Computed values

Cu5In (space group P-3m1)
functional: GGA-PBEsol
density of states within about 0.4 eV of the Fermi level: 0.310 states/eV per atom

PtPdLa2Ge4 (space group Amm2), SL with (m, n) = (1, 1)
functional: mBEEF
density of states within about 0.4 eV of the Fermi level: 0.383 states/eV per atom

B1 InAs
functional: DFT-LDA
bulk modulus: 75 GPa
measured: bulk modulus 40.6 GPa (rock-salt, high-pressure phase, extrapolated to zero pressure, EDXD)

Bi2Sc3Te (space group P-3m1)
functional: DFT-LDA
theoretical band gap: 0.00 eV

Mo2CrTiC2N2 (space group P-3m1), SL with (m, n) = (2, 2)
functional: GGA-PBEsol
magnetic moment: 0.08 μB per atom

Mg2ZnCdSSe3 (space group Cm), 1 + 1 superlattice
functional: GGA-PBEsol
formation energy: -0.94 eV per atom

Co2TiHfB6 (space group C2/m), SL with (m, n) = (2, 2)
functional: r²SCAN+rVV10
density of states within about 0.4 eV of the Fermi level: 0.227 states/eV per atom

Te2Se, two-dimensional structure, parallel-stacked bilayer, Te on top of Te
functional: HSE12s
remark: doubtful: a label or description may not fit the structure that was computed
theoretical smallest direct gap: 0.995 eV

Pt2Pd2SiGe (space group P3m1), SL with (m, n) = (1, 1)
functional: PET-OMat-S (machine-learned potential)
volume: 15.8 Å³ per atom

SrCaAu2Zn2 (space group P21/c), 2 + 2 superlattice
functional: r2SCAN meta-GGA
mean distance from Sr to its 16 nearest neighbours: 3.447 Å
mean distance from Ca to its 16 nearest neighbours: 3.403 Å

CdZnSb2P2 (space group Pm), SL with (m, n) = (2, 2)
functional: DFT-LDA
volume: 21.1 Å³ per atom

tetragonal scheelite VBiO4 (space group I4_1/a)
functional: TM
volume: 12.7 Å³ per atom
measured: VBiO4 (Pbcn): volume 13.46 Å³/atom (diffraction)

Ni2Pt2CoFe (space group P-6m2), SL with (m, n) = (2, 2)
functional: PBEsol+DMFT
largest lasting moment of a d shell in the paramagnet: 2.609 μB
largest instantaneous moment of a d shell: 2.813 μB

BaSbO3 (space group C2/m)
functional: HSE06 hybrid DFT
density: 6.734 g/cm³
mean distance to the nearest neighbour: 2.186 Å
lattice constant a: 10.36 Å
lattice constant b: 5.976 Å
lattice constant c: 6.001 Å
β of the conventional cell: 125.3 °

Ru3Co2Ni (space group P3m1)
functional: MACE-MPA-0 (machine-learned potential)
formation energy: 0.12 eV per atom

Sc2SeSF2 (space group P21/m), 2 + 2 superlattice
functional: PET-MAD-S 1.6 (machine-learned potential)
shear modulus (Hill average): 51.69 GPa
Young's modulus (Hill average): 133.9 GPa
Poisson's ratio (Hill average): 0.295
longitudinal speed of sound in a polycrystal: 6.250 km/s
transverse speed of sound in a polycrystal: 3.368 km/s
elastic Debye temperature: 458.9 K